Simulation summary

Within DFT-r2SCAN, monoclinic PtSn$_{2}$HfS$_{8}$ (C2/m) (remark: doubtful) is found to have a reciprocal of the direction-averaged inverse hole effective mass of 0.979 m_0.
Within r2SCAN+rVV10, GeH3BCl5AsSi (P21/m) (at 1 GPa) (remark: doubtful) is found to have a reciprocal of the direction-averaged inverse hole effective mass of 1.620 m_0.
Within DFT (LDA), orthorhombic SnBa$_{3}$S$_{4}$ (Pmm2) (remark: doubtful: it includes the strain energy of another functional's geometry) is found to have a ΔE$_{f}$ of -1.76 eV/atom.
monoclinic PbNiK$_{2}$O$_{4}$ (P2/m) (magnetic moments reversed on every other (010) plane) was studied in DFT-r2SCAN, where its net spin moment equals 0.00 Bohr magnetons per atom.
monoclinic InAu$_{2}$LaO$_{4}$ (C2/m) was studied in SevenNet-l3i5 (machine-learned potential), where its bulk modulus equals 99 GPa.
Within GW (G0W0@HSE06), W3S2Se2Te2 (P3m1) (at 0.5 GPa) is found to have a calculated energy band gap of 1.15 eV.
Within optB86b-vdW, L12 AuCu$_{3}$ is found to have a polycrystalline Poisson's ratio ν (Hill average) of 0.353, a longitudinal sound speed in the polycrystalline material of 4.251 km s⁻¹, a polycrystalline shear wave velocity of 2.026 km s⁻¹ and an elastic Debye temperature θ$_{D}$ of 287.2 K. In experiments on AuCu3 (Pm-3m), the Debye temperature is 284 K.
CrWN2 (Pmm2) (+0.8% biaxial strain in the (001) plane) was studied in MACE-MPA-0 (machine-learned potential), where its cell volume per atom equals 9.2 Å³ per atom.
tetragonal Pd$_{3}$RuGe$_{2}$Si$_{2}$ (P4mm) (+1.5% equibiaxial strain in (001)) was studied in DFT-PBEsol, where its strain perpendicular to the (001) plane equals -1.325 %.
rhombohedral BeHg$_{2}$PbTe$_{4}$ (R3m) was studied in DFT-HSE06, where its cell volume per atom equals 34.4 Å³ per atom.
Within PET-OMat-S (machine-learned potential), orthorhombic Pd$_{2}$SrAsP$_{3}$ (Imm2) (-0.8% equibiaxial strain in (010)) is found to have a cell volume per atom of 20.5 Å³ per atom.
MgTi2Pt9 (P4/mmm) was studied in DFT-PBEsol, where its lowest Γ-point phonon frequency excluding acoustic modes (imaginary reported as negative) equals 67.06 cm⁻¹.
Within DFT-r2SCAN, orthorhombic Al$_{6}$NbTi (Cmme) is found to have a cell length a of 5.409 Å, a b-axis lattice constant of 8.575 Å, a lattice parameter c of 10.82 Å, a theoretical density of 4.007 g cm⁻³, an average nearest-neighbor distance of 2.695 Å and a d$_{min}$(Al–first shell) of 2.681 Å.
cubic Co$_{2}$V (Fd$\bar{3}$m) was studied in RPA@PBEsol (remark: doubtful: it includes the strain energy of another functional's geometry), where its ΔE$_{f}$ equals 0.06 eV/atom.
Within DFT-r2SCAN, hexagonal SnCu$_{3}$ (P6$_{3}$/mmc) (+2.4% equibiaxial strain in (11$\bar{2}$0)) (remark: doubtful) is found to have a real refractive index (589 nm) of 3.052 and a k (589 nm) of 3.922.
Within DFT-PBEsol, orthorhombic AlCsTe$_{2}$ (Ama2) (remark: doubtful) is found to have a reciprocal of the direction-averaged inverse hole effective mass of 1.005 m_0.
In7NAs6 (R3m) was studied in GAM (remark: doubtful: it includes the strain energy of another functional's geometry), where its ΔE$_{f}$ equals 0.08 eV/atom.
Within r2SCAN+D3(BJ), LuZrSi2 (Amm2) (on the lattice of YLuSi2) is found to have an electronic density of states near the Fermi level (within about 0.2 eV) of 0.446 states/eV per atom and a mean carrier speed at the Fermi energy of 3.998 10⁵ m/s.
Within HSE12+SOC, Ta2Co (I4/mcm) is found to have a cell volume per atom of 15.2 Å³ per atom. Experiment gives it a volume of 15.49 Å³/atom (diffraction).
Within SevenNet-l3i5+D3(BJ) (machine-learned potential), tetragonal TiAlNaSe$_{4}$ (I$\bar{4}$) is found to have a bulk modulus of 20 GPa.
triclinic C$_{10}$H$_{8}$Br$_{2}$F$_{2}$N$_{2}$Pd (P$\bar{1}$) was studied in HISS+SOC, where its calculated minimum direct energy gap equals 4.370 eV.
Within DFT-r2SCAN, orthorhombic AlPd$_{3}$Ag$_{5}$ (Imm2) (+1.2% equibiaxial strain in (010)) is found to have a distance from aluminum to the furthest atom in its first coordination sphere of 2.919 Å and a strain perpendicular to the (010) plane of -1.344 %.
orthorhombic CuCoPtTi (Pmmm) was studied in MS2, where its electronic density of states near the Fermi level (within about 0.2 eV) equals 0.269 states/eV per atom and its mean carrier speed at the Fermi energy equals 3.543 10⁵ m/s.
rhombohedral In$_{7}$P$_{2}$As$_{4}$Sb (R3m) (under 4 GPa) was studied in GFN1-xTB (tight binding), where its cell volume per atom equals 26.7 Å³ per atom.